InAs [Pa-3, no. 205], (001)-oriented surface, 7.5 Å thin film
functional: HSE03
remark: doubtful: the cells may differ in a second way, such as a distortion that only some of them made, so their differences needn't come from the stated change
calculated min. direct gap: 1.563 eV
measured: bulk InAs (F-43m): band gap = 0.35 eV (298 K)

HfZrSe₄ [C2/m, no. 12]
functional: DFT-LDA
calculated min. direct gap: 0.210 eV

InScO₃ [C2/m, no. 12]
functional: DFT (PBEsol)
calculated min. direct gap: 2.938 eV

BiSbS₃ [Cm, no. 8]
functional: PBE+D3(BJ)
calculated min. direct gap: 0.631 eV

ScAlN₂ [P4/mmm, no. 123]
functional: HSEsol
calculated min. direct gap: 1.734 eV

PbSnO₂ [P4mm, no. 99], isolated sheet, 1 monolayer
functional: PBE0@PBE
calculated min. direct gap: 4.239 eV

ST12 Ge, (001)-oriented surface, 7.0-Å-thick slab passivated with hydrogen
functional: DFT (PBE)
calculated min. direct gap: 1.612 eV

NaCl, (110) film, about 8 Å thick
functional: PBE+rVV10L
calculated min. direct gap: 4.222 eV

Li₂ClF [P4/mmm, no. 123], (110)-oriented surface, 16.5 Å thin film
functional: HSE06+D3(BJ)
calculated min. direct gap: 7.649 eV

tetragonal BaO2 [I4/mmm]
functional: HSE06@PBE
calculated min. direct gap: 3.976 eV

ScInAl₂N₄ [P3m1, no. 156]
functional: hybrid DFT (HSE06)
calculated min. direct gap: 2.698 eV

pyrite-type CdS₂
functional: SCAN
calculated min. direct gap: 1.896 eV

paraguanajuatite (Bi₂Se₃), isolated sheet, number of layers: 2
functional: HSE06@PBE
calculated min. direct gap: 0.878 eV
measured: Bi2Se3 (tetradymite-type layered, R-3m): optical gap = 0.63 eV (few layers, film, 3 layers, optical absorption)

GeSi₂ [P3m1, no. 156], (11-20)-oriented surface, 7.8-Å-thick slab passivated with hydrogen
functional: DFT (PBEsol)
calculated min. direct gap: 1.122 eV

monoclinic ZrO₂ [P2₁/c, no. 14]
functional: DFT-LDA
calculated min. direct gap: 3.532 eV
measured: smallest direct gap = 5.3 eV (monoclinic, electron energy loss spectroscopy)

Sc₃InN₄ [P4/mmm, no. 123], (110)-oriented surface, 9.1 Å thin film
functional: HSE06+D3(BJ)-ATM
calculated min. direct gap: 2.013 eV